Calculated properties

- Ti2CSi MAX phase, neutral native carbon interstitial (C_i), 32-atom simulation cell, with respect to the elemental phases: PET-OMat-S (machine-learned potential) formation enthalpy 0.88 eV
- monoclinic Cs2TaF2Br4 [#12]: r²SCAN+rVV10+SOC E_f -2.28 eV atom⁻¹
- tetragonal Nb2Pd9Sb [#123]: r²SCAN+rVV10+SOC D(E) averaged from about 0.4 eV below to about 0.4 eV above EF 0.634 states/eV per atom
- cubic CaTiF6 [#225]: PET-MAD-S 1.6 (machine-learned potential) mean atomic volume 17.5 A^3/atom [measured: CaTiF6 (R-3m): volume 16.99 Å³/atom (diffraction)]
- monoclinic MnAt2 [#12], neutral native manganese interstitial (Mn_i), 36-atom host supercell: mBEEF (remark: doubtful: the moment doesn't fit the electron count, so bands are partly filled on this k-mesh) M_tot per cell 4.247 μB, maximum local spin moment 4.481 μB
- monoclinic Si2C3 [#8], neutral silicon monovacancy (VSi) (site 4 of 4), 50-atom host supercell: rVV10 M_tot per cell 0.000 μB, maximum local spin moment 0.000 μB
- tetragonal MgNbPt2(110) [#123], 8.1 Å slab: HSE06 (remark: doubtful: it includes the strain energy of another functional's geometry) surface energy σ 2.13 J m⁻²
- UCuC2 [P4/nmm], (100) surface, 3.5 Å film: PBEsol mean nearest-neighbor separation 1.778 Å, height difference between the highest and lowest nuclei in the film 1.730 Å, smallest interatomic separation 1.433 Å
- orthorhombic BaAgSi(100) [#71], 6.7 Å slab: BLYP (remark: doubtful: it includes the strain energy of another functional's geometry) surface energy σ 0.56 J m⁻²
- Al6P2As3Sb [Pmm2], neutral As vacancy (site 2 of 3), 24-atom cell: PBEsol+D3(BJ) calculated HOMO-LUMO gap 0.000 eV
- hexagonal Laves phase YOs2, substitutional calcium on the yttrium site (CaY), doped with 25% calcium: r2SCAN D(E) averaged from about 0.4 eV below to about 0.4 eV above EF 0.880 states/eV per atom
- cubic Au3VSe4 [#215]: r2SCAN lattice parameter a 6.013 Å